Q: What does PBEsol give for monoclinic InGaO3 (C2/m) (-1.6% biaxial strain parallel to (001))?
A: The volume is 12.1 Å³ per atom.
When unstrained InGaO3 (P63/mmc) is measured, the volume is 11.42 Å³/atom (diffraction).

Task: estimate the PBE+D3(BJ) result for trigonal SnNbS2Se2 (P3m1) (at p = 2 GPa).
Answer: change in volume -3.892 %

Q: What does revPBE give for tetragonal W4Pt3 (I4mm) (remark: doubtful: it includes the strain energy of another functional's geometry)?
A: The formation energy is -0.08 eV per atom.

Q: What does WC give for rhombohedral CdMnS2 (R3m) (remark: not the ground state)?
A: The theoretical band gap is 0.23 eV.
In the lab, Mn0.5Cd0.5S (alloy) shows an optical gap of 2.24 eV (powder, direct-gap plot, (αhν)^2, diffuse reflectance Tauc plot).